We ran PBE+U on YCrSi2O7 (Cmme) and found that its atomic volume is 10.8 Å³ per atom.

We ran HSE06@PBE on Y3In4AlN8 (C222) (ε_[100] = +4.5%, uniaxial) and found that its calculated band gap is 1.80 eV.

We ran GFN1-xTB (tight binding) on Ge7Si3 (R3m) (+1.5% equibiaxial strain in (0001)) and found that its strain energy is 4.783 meV/atom and its mean in-plane stress σ∥ (positive = tensile) is 2.091 GPa.

When γ-Si3N4 (Fd-3m) (+0.75% biaxial strain in the (001) plane) is calculated with MACE-MPA-0 (machine-learned potential), the atomic volume is 8.6 Å³ per atom. As measured, unstrained Si3N4 (P63/m) has a volume of 10.39 Å³/atom (150 K, diffraction).

We ran SCAN on ZrPtS4 (C2/m) (+1.6% uniaxial strain along [001]) and found that its directionally averaged hole effective mass (harmonic mean) is 0.796 m_e.

We ran HSE06@PBE on HfZrO4 (P-4m2) (+4.5% biaxial strain in the (001) plane, other dimensions held) and found that its calculated band gap is 5.52 eV.

We ran GGA-PBE on SrSnP (P-6m2) and found that its atomic volume is 28.5 Å³ per atom.

We ran LDA on CuBiPCl (P3m1) and found that its calculated Eg (direct) is 0.902 eV.

We ran HSE06@PBE on h-BN ((0001) biaxial strain, ε∥ = -1.5%, ε⊥ = 0) and found that its calculated Eg (direct) is 4.982 eV. In experiments on BN (hexagonal (h-BN), P63/mmc), the smallest direct gap is 6.4 eV (film, 300 K, photocurrent spectroscopy).

We ran PET-MAD-S 1.6+D3(BJ) (machine-learned potential) on W4S5Se3 (P3m1) (-1% equibiaxial strain in (0001)) and found that its atomic volume is 18.6 Å³ per atom.

We ran r²SCAN on ScAl2N3 (P63mc) (strained +1.12% in shear between [1-100] and [11-20]) and found that its strain energy is 0.447 meV/atom and its shear stress τ is 1.097 GPa.

When FeAl (Pm-3m) is calculated with GGA-PBE, the atomic volume is 11.9 Å³ per atom. Measurements on FeAl (Pm-3m) find a volume of 12.32 Å³/atom (diffraction).

We ran GGA-PBE on Ti2SnO6 (C222) (remark: doubtful) and found that its directionally averaged hole effective mass (harmonic mean) is 2.664 m_e.

We ran PBE0@PBE on tetragonal gamma-LiAlO2 ((001) biaxial strain, ε∥ = +1.6%, ε⊥ = 0) and found that its calculated Eg (direct) is 7.022 eV.

When InGaSSe (P-3m1) ((0001) biaxial strain, ε∥ = +3.6%, ε⊥ = 0) is calculated with HSE06@PBE, the calculated Eg (direct) is 0.815 eV.

When Ba2ZrTiO6 (P4/mmm) is calculated with GGA-PBEsol, the a is 5.750 Å, the unit-cell parameter c is 4.102 Å, the crystal density is 6.240 g/cc, the avg. NN distance rNN is 2.174 Å, the minimum first-shell coordination distance d_min of Ba is 2.875 Å and the maximum first-shell bond length around barium is 2.889 Å.